Computed values

- ordered Mg0.5Zn0.5Se (space group P3m1): MS2 directional harmonic mean hole mass ⟨1/m_h*⟩⁻¹ 0.397 mₑ
- cristobalite-like GeSe2 (space group I-42d): DFT (r2SCAN) directional harmonic mean hole mass ⟨1/m_h*⟩⁻¹ 0.488 mₑ
- BN (space group F-43m), +2% biaxial strain parallel to (111): RPBE directional harmonic mean hole mass ⟨1/m_h*⟩⁻¹ 0.571 mₑ
- Al2As2InP (space group I-4m2), +1.5% biaxial strain parallel to (001): DFT (PBEsol) directional harmonic mean hole mass ⟨1/m_h*⟩⁻¹ 0.200 mₑ, E_strain 3.164 meV per atom, average in-plane normal stress (+ tensile, − compressive) 1.421 GPa
- antifluorite Rb2S (space group Fm-3m), uniaxial [001] strain of +1.5%: rSCAN (remark: doubtful) directional harmonic mean hole mass ⟨1/m_h*⟩⁻¹ 2.738 mₑ
- ZnGeN2 (space group R-3m), -2.4% biaxial strain in the (0001) plane: DFT (PBEsol) (remark: doubtful) directional harmonic mean hole mass ⟨1/m_h*⟩⁻¹ 0.609 mₑ
- antifluorite Li2Te: GLLB-SC directional harmonic mean hole mass ⟨1/m_h*⟩⁻¹ 0.526 mₑ
- C (space group Fd-3m), uniaxial [001] strain of -0.8%: DFT (PBE) directional harmonic mean hole mass ⟨1/m_h*⟩⁻¹ 0.338 mₑ; vs expt.: C (diamond, Fd-3m): hole mass = 1.1 m_e (single crystal, effective mass from Hall data, natural p-type, Hall measurements)
- CaSe2Zn (space group P3m1): WC directional harmonic mean hole mass ⟨1/m_h*⟩⁻¹ 0.640 mₑ
- wurtzite SZn (space group P63mc), (0001) biaxial strain, ε_∥ = -3%, ε_⊥ = 0: DFT (PBEsol) directional harmonic mean hole mass ⟨1/m_h*⟩⁻¹ 0.436 mₑ, average in-plane normal stress (+ tensile, − compressive) -6.430 GPa; vs expt.: unstrained SZn (P63mc): hole mass = 1.4 m_e (along c, top)
- GaAlO3 (space group R3m): DFT-LDA (remark: doubtful: it relaxed to a cell whose proportions differ from the given one's by over 8%) directional harmonic mean hole mass ⟨1/m_h*⟩⁻¹ 0.759 mₑ
- antifluorite Li2Se (space group Fm-3m), +0.5% biaxial strain in the (001) plane: LDA+SOC directional harmonic mean hole mass ⟨1/m_h*⟩⁻¹ 0.537 mₑ
- wurtzite AlP (space group P63mc): DFT (PBEsol) directional harmonic mean hole mass ⟨1/m_h*⟩⁻¹ 0.445 mₑ, maximum zone-centre vibrational frequency of the computational cell 433.2 cm^-1
- cubic perovskite BaO3Sn, at 5 GPa: r²SCAN+D3(BJ) (remark: doubtful) directional harmonic mean hole mass ⟨1/m_h*⟩⁻¹ 1.001 mₑ
- wurtzite CdSe (space group P63mc): PBE+D3(BJ) directional harmonic mean hole mass ⟨1/m_h*⟩⁻¹ 0.190 mₑ; vs expt.: hole mass = 0.6 m_e (density-of-states)
- GeMgN2 (space group I-42d): DFT (PBEsol) directional harmonic mean hole mass ⟨1/m_h*⟩⁻¹ 0.535 mₑ, VRH shear modulus G 79.40 GPa, Young's modulus (Voigt–Reuss–Hill average) 203.9 GPa, stiffness matrix element C11 246.6 GPa, stiffness matrix element C12 101.8 GPa
- alpha-AlF3: DFT (PBEsol) (remark: doubtful) directional harmonic mean hole mass ⟨1/m_h*⟩⁻¹ 4.104 mₑ
- half-Heusler AsLiMg: DFT-LDA directional harmonic mean hole mass ⟨1/m_h*⟩⁻¹ 0.268 mₑ
- 3C-CSi (space group F-43m), +3% biaxial strain parallel to (110): DFT (PBEsol) directional harmonic mean hole mass ⟨1/m_h*⟩⁻¹ 0.493 mₑ, VRH shear modulus G 175.7 GPa, Young's modulus (Voigt–Reuss–Hill average) 397.5 GPa, E_strain 30.52 meV per atom, average in-plane normal stress (+ tensile, − compressive) 15.27 GPa; vs expt.: unstrained CSi (3C, F-43m): hole mass = 0.45 m_e; unstrained CSi (F-43m): Young's modulus = 414 GPa (polycrystal, chemically vapor deposited, fully dense); unstrained CSi (zinc blende (3C, beta), F-43m): shear modulus = 192 GPa (quoted earlier experiment)
- rocksalt SSr, +3.6% biaxial strain parallel to (001): DFT (PBEsol) directional harmonic mean hole mass ⟨1/m_h*⟩⁻¹ 0.521 mₑ, VRH shear modulus G 30.18 GPa, Young's modulus (Voigt–Reuss–Hill average) 72.40 GPa, E_strain 25.06 meV per atom, average in-plane normal stress (+ tensile, − compressive) 3.841 GPa
- rhombohedral KNbO3, -1.5% biaxial strain parallel to (0001): DFT (PBE) (remark: doubtful) directional harmonic mean hole mass ⟨1/m_h*⟩⁻¹ 1.491 mₑ
- CaMg2Bi2 (space group P-3m1): GLLB-SC directional harmonic mean hole mass ⟨1/m_h*⟩⁻¹ 0.165 mₑ; vs expt.: hole mass = 0.46 m_e (single crystal, density-of-states mass from room-temperature Seebeck and Hall data)
- MgZnO2 (space group P3m1), +3% uniaxial strain along [0001]: DFT-LDA (remark: doubtful) directional harmonic mean hole mass ⟨1/m_h*⟩⁻¹ 0.770 mₑ
- YAlN2 (space group P3m1), +3% biaxial strain in the (0001) plane: DFT (r2SCAN) (remark: doubtful) directional harmonic mean hole mass ⟨1/m_h*⟩⁻¹ 1.876 mₑ
- Al2BP3 (space group I-4m2), +1% axial strain along [100] at fixed cross-section: optB86b-vdW directional harmonic mean hole mass ⟨1/m_h*⟩⁻¹ 0.343 mₑ
- ordered AlP0.5Sb0.5 (space group P-4m2), uniaxial [001] strain of +1.5%: DFT (PBEsol) directional harmonic mean hole mass ⟨1/m_h*⟩⁻¹ 0.231 mₑ, VRH shear modulus G 35.94 GPa, Young's modulus (Voigt–Reuss–Hill average) 91.25 GPa, stiffness matrix element C11 123.3 GPa, stiffness matrix element C12 26.34 GPa
- MgSe3Ti (space group R-3): DFT (PBEsol) (remark: doubtful: the gap is so narrow that the bands may be inverted) directional harmonic mean hole mass ⟨1/m_h*⟩⁻¹ 0.274 mₑ
- wurtzite BAs (space group P63mc): rSCAN directional harmonic mean hole mass ⟨1/m_h*⟩⁻¹ 0.281 mₑ
- CdO6P2 (space group P-31m): DFT-LDA (remark: doubtful) directional harmonic mean hole mass ⟨1/m_h*⟩⁻¹ 1.101 mₑ
- 2H-Si: DFT (PBEsol) (remark: doubtful: the gap is so narrow that the bands may be inverted) directional harmonic mean hole mass ⟨1/m_h*⟩⁻¹ 0.263 mₑ; vs expt.: Si (phase not stated): hole mass = 0.16 m_e (smallest effective mass)
- AsB2Sb (space group R3m), uniaxial [0001] strain of -0.75%: RPBE directional harmonic mean hole mass ⟨1/m_h*⟩⁻¹ 0.215 mₑ, E_strain 0.765 meV per atom, uniaxial tensile stress (negative in compression) -1.944 GPa
- GeHfNi (space group F-43m), (001) biaxial strain, ε_∥ = -3.6%, ε_⊥ = 0: WC directional harmonic mean hole mass ⟨1/m_h*⟩⁻¹ 0.537 mₑ, E_strain 55.38 meV per atom, average in-plane normal stress (+ tensile, − compressive) -16.31 GPa